DFT results

- Ge3STe5 (P3m1, No. 156): rVV10 (remark: without LO-TO splitting) highest Γ-point phonon frequency 171 cm⁻¹
- InGaO3 II, uniaxially strained by -2.25% along [11-20], zero transverse strain: PBEsol E_strained − E_unstrained 5.308 meV atom⁻¹, longitudinal stress in uniaxial tension (+) or compression (−) -6.674 GPa
- ScIrPtSn (I-4m2, No. 119): r2SCAN (remark: doubtful) 300 K lattice-scattering resistivity in the basal plane 45.14 μΩ·cm, phonon-induced electrical resistivity in the c direction at room temperature 16.20 μΩ·cm, total EPC strength λ 0.102, average distance an electron travels between collisions at room temperature 21.03 nm
- InGaB2As3Sb (Cm, No. 8): PET-OMAD-S (machine-learned potential) polycrystalline longitudinal elastic wave velocity vl 4.835 km/s, polycrystalline transverse sound velocity 2.687 km/s, elastic-constant Debye temperature TD 328.6 K
- HgZn3O4 (P-4m2, No. 115): r2SCAN softest optical mode frequency at q = 0 (negative if unstable) -30.27 cm⁻¹
- Cu2ZnIn2Se5 (Cm, No. 8), constrained to the Cu2CdIn2Se5 lattice: r2SCAN (remark: without LO-TO splitting) highest Γ-point phonon frequency 217 cm⁻¹
- strontium zincate (SrZnO2) (Pnma, No. 62): r2SCAN+D3(BJ) atomic volume 14 A^3/atom [experiment: volume = 13.90 Å³/atom (diffraction)]
- LiSr2AgSb2 (P-6m2, No. 187): HSEsol calculated Eg 0.8 eV
- MgIn5O8 (F-43m, No. 216): r2SCAN atomic volume 14 A^3/atom
- NbNi (P4/nmm): MS-PBEl electronic density of states near the Fermi level (within about 0.4 eV) 0.687 states/eV per atom
- CaYAgZn (F-43m): PET-MAD-S 1.6 (machine-learned potential) shear modulus (VRH average) 29.70 GPa, Hill-averaged Young's modulus 74.61 GPa, elastic stiffness constant C11 82.76 GPa, elastic stiffness constant C12 35.10 GPa, elastic stiffness constant C44 34.41 GPa, Hill-averaged Poisson ratio 0.256
- LiAg2SO4F (P-42m, No. 111): HSE06 (remark: doubtful: the cell and its end members may not have kept one structure) mixing enthalpy with respect to P-43m Ag3SO4F and P-43m Li3SO4F 27.26 meV atom⁻¹